First-principles data

| crystal | symmetry | case | measured | theory | remark | result |
|---|---|---|---|---|---|---|
| trigonal LiCo3O4 | P-3m1 | - | - | r²SCAN+U | - | largest atomic moment 2.37 μB; magnetisation 0.00 T; lead of parallel spins over the best other order -95 meV per magnetic atom |
| WSeBr4 | P-1 | - | - | r²SCAN+rVV10 | - | density 5.38 g/cm³; energy above competing phases 14 meV/atom; cohesive energy 3.35 eV/atom |
| NaAg2EuTe4 | I4mm | - | - | r²SCAN+rVV10 | - | calculated band gap 0.00 eV |
| monoclinic V3O2F4 | C2 | - | - | r²SCAN+rVV10 | - | volume 11.2 Å³ per atom |
| monoclinic RbNaMoO4 | Cc | - | - | r²SCANh | - | volume 20.4 Å³ per atom |
| monoclinic YAuSe2 | C2/m | - | - | r²SCAN+rVV10 | - | formation energy -1.26 eV per atom |
| rhombohedral Y3Al2C3N | R3m | - | - | DFT-PBEsol | - | volume 13.8 Å³ per atom |
| monoclinic SiSCl2 | C2/m | - | - | r²SCAN+D4 | - | volume 27.0 Å³ per atom |
| LiNbO3-type MgGeO3 | - | - | MgGeO3 (C2/c): volume = 10.88 Å³/atom (293 K, diffraction) | DFT-r2SCAN | - | volume 9.4 Å³ per atom |
| Co2Si3 | P-3m1 | - | - | DFT-r2SCAN | - | formation energy -0.37 eV per atom |
| orthorhombic SrMnO2 | Pnma | - | - | r²SCAN+U | - | calculated least direct gap 2.28 eV |
| monoclinic Ni4O5 | C2/m | - | - | PBE+U | the magnetic order is undecided | magnetic moment 0.00 μB per atom |
| monoclinic Cs2Hg2I5Br | C2 | NM calculation | - | DFT-r2SCAN | - | volume 56.0 Å³ per atom |
| monoclinic Be3H4F2 | C2 | - | - | DFT-HSE06 | - | calculated band gap 7.27 eV |
| rhombohedral La2MnC6Sb | R3m | - | - | r²SCAN+rVV10 | - | density 5.70 g/cm³; energy above competing phases 110 meV/atom; cohesive energy 6.42 eV/atom; states at Fermi level 0.39 per eV per atom |
| VO2(M1) | P21/c | - | - | r²SCAN+U | - | calculated least direct gap 0.73 eV |
| rhombohedral Ca2Pb6Sn11O30 | R-3 | - | - | r²SCAN+rVV10 | - | magnetic moment 0.00 μB per atom |
| orthorhombic LiBaI3 | Imma | - | - | r²SCAN+rVV10 | - | magnetic moment 0.00 μB per atom |
| Ba2(CO3)(TeO3) | P-1 | - | - | DFT-HSE06 | - | calculated least direct gap 4.42 eV |
| CdZnS2 | Pmc21 | - | - | DFT-HSE06 | - | calculated least direct gap 2.66 eV |
| cubic Ba3BiI3 | Pm-3m | - | - | DFT-PBE | - | density 4.67 g/cm³; cohesive energy 3.29 eV/atom |
| orthorhombic LiCa2Ga | Amm2 | - | - | DFT-r2SCAN | - | density 2.34 g/cm³; energy above competing phases 68 meV/atom; cohesive energy 2.39 eV/atom; states at Fermi level 0.72 per eV per atom |
| tetragonal NaCd2InTe4 | I-42m | - | - | DFT-HSE06 | - | calculated band gap 1.69 eV |
| hexagonal YbI2 | P63mc | - | - | r²SCAN+rVV10 | - | formation energy -1.74 eV per atom |
| orthorhombic Rb2Pd3Se4 | Fmmm | - | - | DFT-HSE06 | - | calculated band gap 1.56 eV |
| Tl2SnF6 | P-3m1 | - | - | r²SCAN+rVV10 | - | shear modulus 14 GPa; Young's modulus 37 GPa |
| orthorhombic Sr2FeCuAs2F2 | Pccm | - | - | DFT-r2SCAN | - | volume 18.3 Å³ per atom |
| hexagonal CsYO2 | P63/mmc | - | - | r²SCANh | - | volume 18.4 Å³ per atom |
| cubic MnPdF6 | Fm-3m | - | - | r²SCAN+U | - | density 3.77 g/cm³ |
| triclinic Li4TeO5 | P-1 | - | - | DFT-r2SCAN | - | density 4.29 g/cm³; energy above competing phases -45 meV/atom; cohesive energy 4.19 eV/atom |
| CsCoO2 | C2/c | transition: Néel | - | r²SCAN linear response, mean field | - | mean-field Néel temperature by linear response 813 K |
| orthorhombic BaSbN | Pnma | - | - | r²SCAN+rVV10 | - | density 5.93 g/cm³; cohesive energy 3.86 eV/atom |